Computed values

At the GGA-PBE level, Cd$_{2}$Pb$_{8}$S$_{5}$Te$_{5}$ (#8) (-2% uniaxial strain along [100]) shows a calculated min. direct gap of 0.974 eV.
At the GW (G0W0 from PBE) level, 1T-SnSe2 (P-3m1) (+1.5% uniaxial strain along [1-100]) shows a calculated min. direct gap of 1.151 eV. Experiment gives unstrained SnSe2 (P-3m1) a smallest direct gap of 1.62 eV (optical measurement).
According to LAK, a nanosheet of Ge$_{2}$SSe has a calculated min. direct gap of 1.375 eV.
At the GGA-PBE level, Si$_{2}$N$_{2}$O (#36) shows a calculated min. direct gap of 4.920 eV.
According to HSE, MgGeN2 (P3m1) has a calculated min. direct gap of 1.269 eV. Experimentally, MgGeN2 (Pna21) has a band gap of 4.28 eV (film, optical transmittance).
At the PBE0 level, Al$_{3}$GaP$_{2}$Sb$_{2}$ (#115) (+1% biaxial strain in the (001) plane) shows a calculated min. direct gap of 2.166 eV.
At the LDA level, TiSn2S6 (P-3m1) shows a calculated min. direct gap of 0.500 eV.
At the LDA (VWN) level, In$_{2}$NBr (#160) (at 4 GPa) shows a calculated min. direct gap of 0.879 eV.
According to PBE0@PBE, Mg$_{3}$SSe$_{2}$ (#156) (-1% uniaxial strain along [11-20]) has a calculated min. direct gap of 4.175 eV.
At the GGA-PBE level, TiSiC$_{2}$ (#156) (+1.2% biaxial strain in the (0001) plane) shows a calculated min. direct gap of 1.304 eV.
According to HSE, Na$_{4}$Br$_{3}$Cl (#221) (at 1.5 GPa) has a calculated min. direct gap of 5.714 eV.
According to HSE, a nanosheet of AlLiCl$_{4}$ (on the lattice of LiGaCl4) has a calculated min. direct gap of 6.037 eV.
According to GGA-PBEsol, Cd3ZnS3Se (R3m) has a calculated min. direct gap of 1.007 eV.
According to r²SCAN, 3C-SiC (F-43m) (+1.5% biaxial strain in the (110) plane) has a calculated min. direct gap of 4.834 eV. In experiments on unstrained SiC (3C, F-43m), the smallest direct gap is 6.0 eV (298 K).
At the GGA-PBEsol level, MgZn2S3 (Pmm2) shows a calculated min. direct gap of 2.191 eV.
According to GW (G0W0 from PBEsol), Ge$_{5}$Si$_{3}$ (#156) has a calculated min. direct gap of 0.868 eV.